MoAl, slab model of the (100) surface, about 8 Å thick, with silicon in place of the outermost aluminum by PBEsol → density of states N(E) averaged over approximately EF ± 0.2 eV 0.762 states/eV per atom
chromium gallium carbide MAX phase, Mg incorporated on the Ga sublattice, sublattice concentration 1/8 by r2SCAN → density of states N(E) averaged over approximately EF ± 0.4 eV 0.777 states/eV per atom
ScRhCuAl in F-43m by SevenNet-0 (machine-learned potential) (remark: without LO-TO splitting) → ω_max(Γ) 224 cm-1
CaHOF in Pmn21, (010) surface, 11.1 Å film by r2SCAN+rVV10 → ionization energy 6.99 eV
YTaCo4B4 in P4/mmm, neutral Co vacancy defect, 40-atom simulation cell by PBEsol → density of states N(E) averaged over approximately EF ± 0.4 eV 0.564 states/eV per atom
Au3Sn2Ge2 in C2/m, (110) slab, 11.3 Å thick layer by HSE06 → calculated band gap 0.00 eV
SnSi5Ge6 in P2, Sb incorporated on the Ge sublattice (next to 3 Si and 1 Sn), sublattice concentration 1/12 by PBEsol (remark: doubtful) → substitution energy 0.80 eV
Cd3Zn2Te5 in I-4m2, (100) slab, 6.7 Å thick layer by HSE06 → calculated lowest direct band-gap energy E_dir 2.260 eV; vs experimental value: Zn0.40Cd0.60Te (alloy, F-43m): band gap = 1.84 eV (film, 4.5 K, exciton photoluminescence plus binding energy)
Cd2MgZn3S6 in Pm by PET-OMAD-S (machine-learned potential) → E_f -0.84 eV atom⁻¹
La4Al2O in I4/mmm by r2SCAN → second-order elastic constant C33 66.28 GPa, second-order elastic constant C44 13.58 GPa, VRH Poisson's ratio 0.317, polycrystalline longitudinal sound velocity 4.053 km s⁻¹, speed of sound (shear waves, polycrystal) 2.098 km s⁻¹, elastic-constant Debye temperature TD 227.9 K
Pt2Ag, slab model of the (11-20) surface, ~12 Å thick ({110} of the parent cubic lattice), outermost Ag replaced by Li by r2SCAN → workfunction 4.41 eV
Sr2CdTeO6 in C2/m, (010) slab, 8.6 Å thick layer by r2SCAN → ionization energy 6.28 eV